crystal & symmetry & case & theory & remark & result & experiment \\
\hline
Ni0.067B0.933As & F-43m, cubic & random mixed crystal & r²SCAN & - & formation energy from the elements -0.06 eV atom⁻¹ & - \\
aluminium arsenide & - & migration of the Zn_Al–Vac_Al pair, 4- charge state & r²SCAN & The guest and the vacancy have formal charges of one sign, so they may repel, and be kept together only by the definition; this method missed its lab check & migration energy barrier for 3D percolation 1.77 eV & - \\
h-boron nitride & P6_3/mmc, hexagonal & point defect S_N, at the allowed chemical potentials that minimize its formation energy & r2SCAN+rVV10 with HSE06 band edges & The perfect crystal gains by a distortion that a defect or a carrier set off in another calculation, so it is probably unstable at 0 K, and these numbers are for the undistorted form & formation energy at the VBM for charge state +1 0.15 eV; formation energy at the VBM for charge state 0 4.08 eV; formation energy at the VBM for charge state -1 8.69 eV & - \\
wurtzite ZnO & P63mc & Rh on Zn's site & HSE06 & - & zero-phonon line energy E_ZPL for capture of an electron by the defect with charge +1 1.34 eV; relaxation energy E_rel (electron capture, initial charge +1) 1.08 eV; mean phonon energy ħω for electron capture at q = +1 63 meV; lower-bound Huang-Rhys factor for capture of an electron by the defect with charge +1 17.1; classical nonradiative multiphonon (NMP) barrier for electron capture in charge state +1 0.02 eV & - \\
W2Ga5 & P4/mbm & (100) surface, ending in W over Ga & r²SCAN & - & workfunction 4.73 eV & - \\
Y3O4Br & Cmcm, orthorhombic & point defect Se_Br, at the allowed chemical potentials that minimize its formation energy & r2SCAN with HSE06 band edges & - & defect formation enthalpy with the Fermi energy at midgap 0.23 eV & - \\
aluminium monosulfide & C2/m, monoclinic & - & r2SCAN+rVV10 & - & layer thickness d (between outermost atomic centres) 2.92 Å; interlayer distance in the bulk crystal 5.11 Å; closest interlayer contact distance 3.58 Å & - \\
monoclinic HfO2 & P21/c & Ba on Hf's site next to Ba on Hf's site & HSE06 & - & metastable E(0/-1) - E_VBM 2.29 eV; metastable E_CBM - E(0/-1) 3.39 eV; metastable E(-3/-4) - E_VBM 1.81 eV; metastable E_CBM - E(-3/-4) 3.88 eV & - \\
post-perovskite CaRhO3 & - & point defect Vac_Rh[0], μ_Rh at the Rh-rich limit & r²SCAN & - & unrelaxed E_form 7.17 eV; change in net magnetisation 3 μB & - \\
IGZO & R3m, rhombohedral & point defect In_Ga, at the allowed chemical potentials that minimize its formation energy & r2SCAN with HSE06 band edges & - & formation energy at the VBM for charge state 0 0.41 eV & - \\
Sc3Ir4Al(001) slab & Pmmm, orthorhombic & ScIr termination above ScIr and IrAl & r²SCAN & - & workfunction 4.28 eV & - \\
KCu2NbSe4 & Ama2, orthorhombic & point defect Ba_K & HSE06 & further charges may be stable & E(+1/0) - E_VBM 2.06 eV; E_CBM - E(+1/0) 0.16 eV & - \\
α-quartz silicon dioxide & P3_221, trigonal & Vac_O–C_Si center & r²SCAN & some electrons of C_Si(-2) may be the host's own; the host may rearrange around C_Si(-2) & pairing energy (C_Si[-2] + Vac_O[0] -> (C_Si-Vac_O)[-2], positive if bound) 1.67 eV & - \\
Mg3SeS2 & Immm, orthorhombic & point defect S_Se, at the allowed chemical potentials that minimize its formation energy & r2SCAN with HSE06 band edges & - & formation energy at the VBM for charge state +1 -0.12 eV; formation energy at the VBM for charge state 0 -0.02 eV & - \\
3R-MoSeS & R3m & F on S's site & r2SCAN+rVV10 with HSE06 band edges & - & no-phonon line energy for hole trapping by the defect in charge state 0 0.76 eV; Franck–Condon relaxation energy on hole trapping by the 0 charge state 0.35 eV; ⟨ħω⟩ (h⁺ capture, initial q = 0) 22 meV; lower bound on the Huang–Rhys factor S for hole capture in charge state 0 16.0; classical NMP hole-capture barrier (initial charge state 0) 0.12 eV; PL band maximum ħω_max for radiative capture of a VBM hole in charge state 0 0.42 eV & - \\
cadmium telluromolybdate & P-42_1m, tetragonal & point defect Cd_Te & r2SCAN+rVV10 with HSE06 band edges & - & number of unpaired electrons in the +2 charge state 2; number of unpaired electrons in the +1 charge state 1; number of unpaired electrons in the 0 charge state 0.00; number of unpaired electrons in the -2 charge state 0.00 & - \\
BeZnGe2As4 & I-4, tetragonal & hole self-trapping & r²SCAN & no self-trapped carrier was found & polaron self-trapping energy 0.00 eV & - \\
2H-tungsten disulphide & P6_3/mmc, hexagonal & Vac_W–Mo_W center & HSE06 & - & pairing energy (EF at the VBM, positive if bound) -0.10 eV; pairing energy (EF at midgap, positive if bound) -0.02 eV; pairing energy (neutral pair from neutral constituents, positive if bound) -0.10 eV & - \\
tantalum(IV) selenide(01-111) slab & R-3m, rhombohedral & Se termination above Se, Ta and Se & r2SCAN+rVV10 & - & workfunction 5.14 eV & TaSe2 (P63/mmc): work function 5.5 eV (film, 4 layers, in-situ ultraviolet photoemission) \\
CuAu-ordered copper indium disulfide & - & point defect F_S, at the allowed chemical potentials that minimize its formation energy & r2SCAN with HSE06 band edges & further charges may be stable & formation energy at the VBM for charge state +1 0.31 eV; formation energy at the VBM for charge state -1 2.43 eV & - \\
Zr0.897Ti0.103S2 & P-3m1, trigonal & random mixed crystal & r2SCAN+rVV10 & - & formation energy from the elements -1.76 eV atom⁻¹ & - \\
SrTiO3 & - & S migration by the vacancy mechanism, tetragonal, on O's site, paired with a vacancy of O, charge +2 & RPA+ on r2SCAN's orbitals & this method missed its lab check & migration energy barrier for 3D percolation 0.99 eV & - \\
Li4Ta3NbO12 & R3, rhombohedral & point defect Vac_O[0], 9b position, fractional coordinates (0.05, 0.34, 0.61), oxygen-rich conditions & r²SCAN & - & unrelaxed E_form 6.84 eV; change in net magnetisation 0.0 μB & - \\
YPdGe(010) slab & Imm2, orthorhombic & Pd termination above Ge and, on the other side, 2 Y termination above PdGe & r²SCAN & - & averaged surface energy E_surf 1.53 J/m²; mean tensile surface stress averaged over in-plane directions 1.0 N/m & - \\